Calculated properties

Crystal & Symmetry & Case & experiment & Method & Remark & Result \\
\hline
MgCu2SiS4 & Pmn21 & -2.4% biaxial strain in the (010) plane & unstrained MgCu2SiS4 (Pmn21): band gap = 3.2 eV (powder, UV/Vis/NIR diffuse reflectance) & sX-LDA & - & theoretical smallest direct gap 3.148 eV \\
orthorhombic Rb$_{2}$CuAuC$_{4}$ & #47 & at 1.5 GPa & - & Hartree-Fock+SOC & without LO-TO splitting & highest zone-center phonon 2270 cm-1 \\
ScNbO4 & I41/amd & - & - & DFT-PBEsol & - & electron effective mass 0.96 m_e \\
rhombohedral ReB$_{2}$ & #166 & -0.8% biaxial strain in the (10-10) plane & - & PET-OMAD-S (machine-learned potential) & - & lowest optical phonon at the zone centre (negative if imaginary) 93.54 cm⁻¹ \\
cubic AuNiSb & #216 & - & - & DFT-HSE06 & - & volume 18.1 Å³/atom \\
monoclinic SbNbO$_{4}$ & #14 & - & - & DFT-r2SCAN & - & highest zone-centre vibration of the computed cell 892.9 cm⁻¹ \\
rhombohedral InAl$_{4}$N$_{2}$P$_{3}$ & #160 & +3% biaxial strain in the (10-10) plane & - & SevenNet-l3i5 (machine-learned potential) & - & lowest optical phonon at the zone centre (negative if imaginary) -84.25 cm⁻¹ \\
monoclinic Cd$_{6}$S$_{2}$Te$_{3}$Se & #8 & - & - & DFT-r2SCAN & - & longitudinal speed of sound in a polycrystal 3.509 km/s; transverse speed of sound in a polycrystal 1.662 km/s; elastic Debye temperature 177.8 K \\
orthorhombic Co$_{4}$Ni & #71 & - & - & PET-OMat-S (machine-learned potential) & - & volume 10.8 Å³/atom \\
tetragonal ZrVPb & #139 & on the lattice of ZrVSb & - & DFT-r2SCAN & - & density of states within about 0.2 eV of the Fermi level 0.641 states/eV per atom \\
Pd2Rb3KH4 & Amm2 & - & - & MACE-MPA-0 (machine-learned potential) & - & transverse speed of sound in a polycrystal 1.161 km/s; elastic Debye temperature 136.3 K \\
tetragonal IrIn$_{2}$ & #140 & - & - & SevenNet-0 (machine-learned potential) & - & formation energy -0.18 eV/atom \\